Simulation summary

In2Ag4Cl5Br (P3m1); PBE; volume 32.4 Å³/atom
HfSiO4 (I-4m2); MACE-MPA-0 (machine-learned potential); volume 11.5 Å³/atom [measured: HfSiO4 (I41/amd): volume = 10.73 Å³/atom (diffraction)]
trigonal InGaAlP$_{3}$ (indium gallium aluminum phosphide) (P3m1, No. 156); GFN1-xTB (tight binding) (remark: without LO-TO splitting); highest zone-center phonon 379 cm-1
tetragonal CdPb$_{3}$Cu$_{2}$O$_{6}$ (cadmium lead copper oxide) (P4mm, No. 99), in the CdSn$_{3}$Cu$_{2}$O$_{6}$ lattice; rev-vdW-DF2; magnetic moment 0.02 μB/atom